First-principles data

formula, space group, theory, cell volume per atom [Å³/atom], experiment
trigonal WSiC2, P3m1, PET-OMAD-S (machine-learned potential), 12, -
cubic Ag, Im-3m, DFT (PBEsol), 17, Ag (Fm-3m): volume 17.06 Å³/atom (diffraction)
trigonal SiC, P3m1, GFN1-xTB (tight binding), 12, SiC (R3m): volume 10.35 Å³/atom (diffraction)
tetragonal TiAlN2, P-4m2, PET-OMAD-S (machine-learned potential), 11, -